Computed values

- AsTiZr in #139: r2SCAN+rVV10, from the Fermi surface mean plasma frequency 3.53 eV
- Tc2Zr in #194: r2SCAN, for the best-conducting or the mean polarisation energy of the lowest plasmon for the best-conducting or the mean polarisation 10.49 eV
- AsBa3K3P2 in #189: r2SCAN+rVV10 lowest optical vibration at Γ 48 cm⁻¹, highest vibration at Γ, with the longitudinal shift 229 cm⁻¹, mean frequency of the polar vibrations 64 cm⁻¹
- Cs2Pd3Se4 in #69: r2SCAN+rVV10 lowest optical vibration 55 cm⁻¹, highest vibration at Γ, with the longitudinal shift 249 cm⁻¹
- TlAsS4 in Pnc2: r²SCAN density-of-states mass of the electrons 0.81 mₑ, electron mass in the lightest direction in r2SCAN 0.26 mₑ, electron mass in the heaviest direction 0.41 mₑ, electrons' distance to the next band at their edge 0.53 eV, density-of-states mass of the holes 1.06 mₑ, hole mass in the lightest direction 0.26 mₑ
- Cl6KSb in #15: HSE06 theoretical least direct gap 3.40 eV
- YBF in Cmcm: r2SCAN+rVV10 width of the clear window above the lowest plasmon 0.47 eV, width of the hyperbolic range of photon energy 1.82 eV, chroma C* 26, lightness L* 65, redness a* 8, yellowness b* 25
- RhSi2Tc in #4: PBE density 7.88 g/cm³, energy above competing phases 25 meV/atom, cohesive energy 6.08 eV/atom, states at Fermi level 0.25 per eV per atom
- CsY3Zn4Te2 in P-3m1: r²SCAN formation energy -0.92 eV per atom
- ordered TaSe1.5S1.5 in #11, nonmagnetic calculation: vdW-DF3-opt2 volume 20.6 Å³ per atom
- Pb(HCO2)2 in P21212: HSE06 theoretical least direct gap 5.47 eV
- Na5AgBi2 in P-6m2: r²SCAN density 4.65 g/cm³, energy above competing phases 30 meV/atom, cohesive energy 2.01 eV/atom, states at Fermi level 0.01 per eV per atom
- B2Co2Sm in #139: PBEsol, quasi-harmonic to first order mean linear thermal expansion at 300 K by PBEsol 7.1 10⁻⁶/K, mean linear thermal expansion from 300 to 1000 K by PBEsol 8.2 10⁻⁶/K, mean Grüneisen parameter at 300 K by PBEsol 1.15, thermal pressure coefficient at 300 K by PBEsol 3.13 MPa/K
- NaSbSnTe3 in #156: r2SCAN+rVV10 net magnetic moment 0.00 μB per atom
- As2Rb2Zr in #72, gap: HSE06, wavelength: 589, thickness: 500: r2SCAN+rVV10 with independent particles and HSE06's gap, at long wavelengths long-wave refractive index by independent particles 2.56, long-wave birefringence by independent particles 0.761
- P4Si3Zn2 in #141: r²SCAN net magnetic moment 0.00 μB per atom
- La2Ge2Te in R-3m: PBEsol theoretical band gap 0.00 eV
- BeRu2Zr in #225, wavelength: 633, thickness: 10: r²SCAN least plasma energy over polarisations 5.06 eV, reflectance at 633 nm 57 %, plasmonic quality −ε1/ε2 at 633 nm 0.38, lightness L* 76, redness a* 5, yellowness b* 9
- AgNa2S3Sb in #8: r²SCAN net magnetic moment 0.00 μB per atom
- In3Se4 in #166: PBEsol resistivity at 300 K 54.5 μΩ cm
- Pa3Co3Sb4 in I-43d: r²SCAN Debye mean of the sound speeds 2.80 km/s, highest sound speed in any direction 4.76 km/s, lowest sound speed in any direction 2.37 km/s, acoustic impedance of a polycrystal 50.9 MRayl, least lattice thermal conductivity at 300 K by Cahill's model 0.67 W/(m K)
- Ag2HgI4 in #115: HSE06 theoretical least direct gap 2.05 eV [lab value: Ag2HgI4 (I-4): band gap 2.45 eV (nanostructure, diffuse reflectance)]
- Ga2LiPt in #225: anisotropic Eliashberg theory in PBEsol superconducting temperature by anisotropic Eliashberg theory 0.4 K
- LuTe3 in P21/m: r2SCAN+rVV10 density 7.35 g/cm³, cohesive energy 3.89 eV/atom, states at Fermi level 0.333 per eV per atom